Computed values

| Crystal | Symmetry | System | Functional | Remark | Result | experiment |
|---|---|---|---|---|---|---|
| GaSeCl | Pmmn | - | MS1 | - | median optical transition energy 5.395 eV | - |
| C3H5N3O8 | Cmc21 | -1% isotropic strain within the (001) plane | r2SCAN+D3(BJ) | - | volume 9.8 Å³ per atom | unstrained C3H5N3O8 (Cmc21): volume = 10.48 Å³/atom (293 K, diffraction) |
| Ba2CoOsO6 | P4/mmm | P4/mmm ordered phase, 33% dissimilar pairs | PBEsol+SOC | - | electronic DOS in a window of about ±0.4 eV centered on the Fermi energy 0.600 states/eV per atom; max. atomic spin moment m_s 2.261 μ_B; magnitude of the largest atomic orbital magnetic moment 0.092 μ_B; ΔE vs. Fm-3m order 33.45 meV atom⁻¹ | - |
| Sr2LaTaO6 | C2/m | - | HSE06+BSE | doubtful | binding energy E_b of the lowest-energy direct exciton 0.943 eV; spectral position of the lowest-energy bright exciton 4.784 eV; refractive index n at 589 nm with electron-hole interaction 2.076 | - |
| C14H14N4O4 | P-1 | under an applied pressure of 2 GPa | r2SCAN+D3(BJ) | - | theoretical band gap 1.85 eV | - |
| VNi3Se4 | P-42m | - | HSE06 | - | formation energy per atom -0.35 eV atom⁻¹ | - |
| cesium hexafluoroosmate(V) | R-3m | - | HSE06 | - | theoretical band gap 3.61 eV | - |
| LiNbOsSn | F-43m | - | PET-OMAD-S (machine-learned potential) | - | frequency of the lowest Γ-point optical mode (negative values denote imaginary frequencies) 160.2 cm-1 | - |
| SrCuO6I | P-31c | -1% isotropic strain within the (0001) plane | r2SCAN | - | out-of-plane strain normal to (0001) 0.945 % | - |
| orthorhombic CaTiO3 | Pnma | - | revTPSS | - | theoretical band gap 2.54 eV | band gap = 3.6 eV (orthorhombic) |
| SrCaOsH6 | F-43m | - | PBEsol | - | ν_H 0.242; longitudinal acoustic velocity (polycrystalline average) 4.449 km s⁻¹; polycrystalline transverse sound velocity 2.595 km s⁻¹; θ_D^el 384.1 K | - |
| ordered Ga2S0.5Te2.5 | C2/m | - | MACE-MPA-0 (machine-learned potential) | without LO-TO splitting | top zone-centre optical mode 180 cm-1 | - |